r2SCAN meta-GGA predicts that Pt₂AgGa (space group I4/mcm, #140) has a formation energy of -0.35 eV per atom.

r²SCAN+rVV10 gives La₄N₂Se₃ (space group C2/c, #15) a share of the heat-carrying phonons' scattering that is by four-phonon collisions at 300 K by the Boltzmann equation in r2SCAN of 8 % and a lattice thermal conductivity in its best direction at 300 K by the Boltzmann equation in r2SCAN of 2.83 W/(m K).

r2SCAN meta-GGA gives LaCdAsO (space group P4/nmm, #129) a formation energy of -2.02 eV per atom.

r²SCAN+rVV10, from the Fermi surface predicts that LiZnSi (space group P6̄m2, #187) has a mean plasma frequency of 4.14 eV.

DFT (PBEsol) gives KIrAs (space group P4/nmm, #129) a logarithmic mean energy of the phonons that couple of 11.8 meV, a London penetration depth without defects of 82 nm, a coherence length without defects of 932 nm and a product of λ and the phonons' mean square energy of 96 meV².

r2SCAN meta-GGA predicts that LaCdInGa₂ (space group I4̄m2, #119) has a net magnetic moment of 0.00 μB per atom.

DFT (PBEsol) predicts that rhombohedral BaTiO₃ has a volume of 12.7 Å³ per atom. In the lab, it shows a volume of 12.85 Å³/atom (diffraction).

r²SCAN, of the electrons alone, at long wavelengths gives Bi4Re2O13 (space group P21) a refractive index of 2.100 and a birefringence of 0.067.

a learned potential, quasi-harmonic to first order, on a structure that the potential relaxed and DFT didn't predicts that CoMnO3 (space group R-3) has a mean linear thermal expansion at 300 K by a learned potential of 6.9 10⁻⁶/K, a mean linear thermal expansion from 300 to 1000 K by a learned potential of 8.5 10⁻⁶/K, a mean Grüneisen parameter at 300 K by a learned potential of 1.25, a thermal pressure coefficient at 300 K by a learned potential of 3.97 MPa/K, a thermal expansion along a at 300 K by a learned potential of 6.1 10⁻⁶/K and a thermal expansion along b at 300 K by a learned potential of 6.1 10⁻⁶/K.

PBEsol, Reuss's bound at 300 K predicts that Y₃ThCoC₃ (space group Imm2, #44) has a Reuss bulk modulus at 300 K by PBEsol of 114 GPa.

r2SCAN meta-GGA predicts that MnCr2Se4 (space group C2/m) has a mean electron effective mass of 0.62 electron masses.

DD-RSH-CAM with spin-orbit coupling predicts that RbLiSe (space group P4/nmm, #129) has a calculated excess of the least direct gap over the band gap by DD-RSH-CAM of 0.07 eV.

r2SCAN meta-GGA gives Sm₃SbO₇ (space group Cmcm, #63) (remark: 4f moments left out) a net magnetic moment of 0.00 μB per atom.

r²SCAN+D4 predicts that LaLuO₂I₂ (space group P4mm, #99) has a volume of 24.9 Å³ per atom.

r2SCAN meta-GGA gives LiSrFe₄Si₄ (space group P4/mmm, #123) a largest atomic moment of 1.96 μB, a magnetisation of 0.52 T, a size of the spin polarisation at Fermi level of 46 % and a lead of parallel spins over the best other order of 5.8 meV per magnetic atom.

r2SCAN meta-GGA gives Li5Mg2N3 (space group R-3m) a volume of 10.4 Å³ per atom.